Compound & Symmetry & System & Functional & Result & lab value \\
\hline
LiGaPb$_2$O$_6$ & P$\bar{3}$1m & - & DFT (PBEsol) & lattice parameter a 5.390 Å; cell length c 4.709 Å & - \\
ScIrSn & P4/nmm & - & r2SCAN meta-GGA & lattice parameter a 4.255 Å; cell length c 6.662 Å & - \\
MgI$_2$ & P3m1 & sulfur at the iodine position (SI) (site 3 of 6), sublattice concentration 1/24 & r²SCAN+D3(BJ) & lattice parameter a 4.145 Å; cell length c 20.64 Å; average distance from the dopant site to its 3 nearest neighbors 2.542 Å; change in cell volume per atom -0.822 % & - \\
BaWN$_3$ & P1 & carbon at the nitrogen position (CN) (site 5 of 6), sublattice concentration 1/18 & r2SCAN meta-GGA & lattice parameter a 3.736 Å; length of lattice vector b 6.597 Å; cell length c 6.901 Å; average nearest-neighbor distance at the doped site 1.360 Å; change in cell volume per atom 0.812 % & - \\
Mg$_3$Pt$_3$Al$_2$ & P6$_3$/mcm & tin at the aluminum position (SnAl), sublattice concentration 1/8 & r2SCAN meta-GGA & lattice parameter a 7.645 Å; cell length c 5.294 Å; average distance from the dopant site to its 8 nearest neighbors 2.753 Å; change in cell volume per atom 1.797 % & - \\
low-temperature orthorhombic La$_2$NiO$_4$ & - & - & r2SCAN meta-GGA & lattice parameter a 5.469 Å; length of lattice vector b 12.43 Å; cell length c 5.618 Å & a = 5.442, b = 12.49, c = 5.536 Å (diffraction, on the paper's own axes) \\
Nb$_3$Al$_5$ & P4/mmm & - & r2SCAN meta-GGA & lattice parameter a 3.961 Å; cell length c 8.286 Å & - \\
InPS$_2$Se$_2$ & P1 & chlorine at the sulfur position (ClS) (site 1 of 2), sublattice concentration 1/12 & HSE06 hybrid DFT & lattice parameter a 5.917 Å; length of lattice vector b 6.036 Å; cell length c 6.212 Å; change in cell volume per atom 2.036 % & - \\